CdInGaSe₄ (I-4) was studied in GGA-PBE (remark: doubtful), where its mean electronic relative permittivity equals 7.622 and its long-wavelength refractive index (mean over directions) equals 2.761.
Ge2SiN4 (R3m) was studied in r2SCAN meta-GGA, where its mean electronic relative permittivity equals 5.975.
Sr₂ZrSnO₆ (Fm-3m) was studied in GGA-PBEsol, where its mean electronic relative permittivity equals 4.311, its long-wavelength refractive index (mean over directions) equals 2.076 and its birefringence (extraordinary less ordinary index) equals 0.000.
ordered KBr₀.₇₅Cl₀.₂₅ (Pm-3m) was studied in DFT-LDA, where its mean electronic relative permittivity equals 2.597, its long-wavelength refractive index (mean over directions) equals 1.611 and its birefringence (extraordinary less ordinary index) equals 0.000.
Within GGA-PBEsol, ordered Al₀.₇₅Ga₀.₂₅As (P-43m) (remark: doubtful) is found to have a mean electronic relative permittivity of 10.59 and a long-wavelength refractive index (mean over directions) of 3.254. In experiments on Al0.75Ga0.25As (alloy, F-43m), the refractive index is 3.027 (film, at 1550 nm, m-line grating coupling).
double perovskite K₂AgSbCl₆ was studied in GGA-PBE, where its mean electronic relative permittivity equals 4.250, its long-wavelength refractive index (mean over directions) equals 2.062 and its birefringence (extraordinary less ordinary index) equals 0.000.
ordered MgS₀.₅Te₀.₅ (Pmn2₁) was studied in GGA-PBEsol, where its mean electronic relative permittivity equals 5.136 and its long-wavelength refractive index (mean over directions) equals 2.266.
ordered ZnTe₀.₇₅Se₀.₂₅ (P-43m) was studied in PBE+U (remark: doubtful), where its mean electronic relative permittivity equals 8.466.
Within GGA-PBEsol, HfTiSnSiO₈ (I-4m2) is found to have a mean electronic relative permittivity of 5.312, a long-wavelength refractive index (mean over directions) of 2.305 and a birefringence (extraordinary less ordinary index) of 0.054.
Within GGA-PBEsol, In2Ga3N5 (C2) (remark: doubtful) is found to have a mean electronic relative permittivity of 7.570 and a long-wavelength refractive index (mean over directions) of 2.751.
Within GGA-PBE, CaF2 (Fm-3m) is found to have a mean electronic relative permittivity of 2.254, a long-wavelength refractive index (mean over directions) of 1.501 and a birefringence (extraordinary less ordinary index) of 0.000. As measured, it has an electronic permittivity of 2.036 (extrapolated from visible refractive index, refractive index dispersion) and a refractive index of 1.434 (average index). As measured, CaF2 (Fm-3m) has a size of the birefringence of 0.0025 (evaporated film, from columnar microstructure, optic axis normal to film).
Y₂ScIn₃N₆ (C2) was studied in GGA-PBEsol, where its mean electronic relative permittivity equals 9.562 and its long-wavelength refractive index (mean over directions) equals 3.092.
Within r2SCAN meta-GGA, Y₂ScGaN₄ (Cm) is found to have a mean electronic relative permittivity of 8.234 and a long-wavelength refractive index (mean over directions) of 2.869.
Ca₂F₃Br (R3m) was studied in GGA-PBEsol, where its mean electronic relative permittivity equals 2.725.
Within GGA-PBEsol, MgZnS2 (Cm) is found to have a mean electronic relative permittivity of 4.964 and a long-wavelength refractive index (mean over directions) of 2.228.
Within GGA-PBEsol, MgZn5O6 (P31m) (remark: doubtful) is found to have a mean electronic relative permittivity of 4.641.
Within GGA-PBEsol, SnSi₂GeO₈ (P1) is found to have a mean electronic relative permittivity of 2.743 and a long-wavelength refractive index (mean over directions) of 1.656.
Within GGA-PBE, BaAlBTiO6 (R3) is found to have a mean electronic relative permittivity of 3.426, a long-wavelength refractive index (mean over directions) of 1.851 and a birefringence (extraordinary less ordinary index) of -0.193.
Within GGA-PBE, Al4As3P (P-43m) is found to have a mean electronic relative permittivity of 9.150, a long-wavelength refractive index (mean over directions) of 3.025 and a birefringence (extraordinary less ordinary index) of 0.000.
YInGa₂Al₂N₆ (P1) was studied in GGA-PBEsol, where its mean electronic relative permittivity equals 5.948 and its long-wavelength refractive index (mean over directions) equals 2.439.
Within GGA-PBE, alpha-lithium oxide is found to have a mean electronic relative permittivity of 2.924. Measurements on Li2O (Fm-3m) find an electronic permittivity of 2.68 (infrared reflectivity).
Within GGA-PBEsol, Ag₃NbS₄ (P-43m) is found to have a mean electronic relative permittivity of 5.308, a long-wavelength refractive index (mean over directions) of 2.304 and a birefringence (extraordinary less ordinary index) of 0.000.
K4Se3S3 (P1) was studied in GGA-PBEsol (remark: doubtful), where its mean electronic relative permittivity equals 5.458 and its long-wavelength refractive index (mean over directions) equals 2.336.
PbGeCl₄ (Pmn2₁) was studied in GGA-PBE, where its mean electronic relative permittivity equals 3.662 and its long-wavelength refractive index (mean over directions) equals 1.914.